Calculated properties

The neutral calcium vacancy in rock-salt calcium monosulfide (32-atom simulation cell) was studied in RPBE (remark: doubtful: the moment doesn't fit the electron count, so bands are partly filled on this k-mesh), where its theoretical largest eigenvalue gap in the neighborhood of the Fermi level equals 2.522 eV and its theoretical HOMO-LUMO gap equals 0.000 eV. Experimentally, undoped CaS (Fm-3m) has a band gap of 4.4 eV (indirect).

AlIn₂P₃ (space group #156) was studied in GGA-PBE, where its theoretical largest eigenvalue gap in the neighborhood of the Fermi level equals 1.057 eV and its theoretical HOMO-LUMO gap equals 1.057 eV.

Within LDA, ordered Mg₀.₅Zn₀.₅Se (space group #156) is found to have a theoretical largest eigenvalue gap in the neighborhood of the Fermi level of 1.311 eV and a theoretical HOMO-LUMO gap of 1.311 eV.

The neutral oxygen vacancy (4-fold site) in Ba₂CaWO₆ (barium calcium tungsten oxide) (space group #87) (30-atom simulation cell) was studied in GGA-PBE, where its theoretical largest eigenvalue gap in the neighborhood of the Fermi level equals 2.667 eV and its theoretical HOMO-LUMO gap equals 0.000 eV. When undoped Ba2CaWO6 (I4/m) is measured, the optical gap is 3.6 eV (at room temperature, from the onset of optical absorption).

Within r²SCAN, S₅SeZn₆ (space group #156) is found to have a theoretical largest eigenvalue gap in the neighborhood of the Fermi level of 2.042 eV and a theoretical HOMO-LUMO gap of 2.042 eV.

Substitutional germanium on the aluminum site (next to 4 P) in Al₂AsIn₂P₃ (space group #25) (sublattice concentration 1/8) was studied in vdW-DF-cx, where its theoretical largest eigenvalue gap in the neighborhood of the Fermi level equals 0.936 eV and its theoretical HOMO-LUMO gap equals 0.000 eV.

Within PW91, SnC (tin monocarbide) (space group #186) is found to have a theoretical largest eigenvalue gap in the neighborhood of the Fermi level of 0.667 eV and a theoretical HOMO-LUMO gap of 0.667 eV.

Substitutional tellurium on the iodine site in ordered CuI₀.₂₅Cl₀.₇₅ (space group #160) (at a (111) biaxial strain of -1% (ordered structure's axes), site fraction 1/4) was studied in WC, where its theoretical largest eigenvalue gap in the neighborhood of the Fermi level equals 0.542 eV and its theoretical HOMO-LUMO gap equals 0.000 eV.

Within HSE06@PBE, B₆N₅P (space group #146) is found to have a theoretical largest eigenvalue gap in the neighborhood of the Fermi level of 4.875 eV and a theoretical HOMO-LUMO gap of 4.875 eV.

Within PBEsol0, a neutral selenium-on-tungsten antisite in MoSSe₃W (space group #156) (biaxially strained by -2% in the (0001) plane, cell of 24 atoms) is found to have a theoretical largest eigenvalue gap in the neighborhood of the Fermi level of 0.520 eV and a theoretical HOMO-LUMO gap of 0.000 eV.

Within vdW-DF2, substitutional aluminum on the silicon site in C₂PbSi (space group #115) (sublattice concentration 1/8) is found to have a theoretical largest eigenvalue gap in the neighborhood of the Fermi level of 0.971 eV and a theoretical HOMO-LUMO gap of 0.000 eV.

Within HSE06@PBE, Cd4Hg2S3Se3 (space group P3m1) is found to have a theoretical largest eigenvalue gap in the neighborhood of the Fermi level of 0.879 eV and a theoretical HOMO-LUMO gap of 0.879 eV.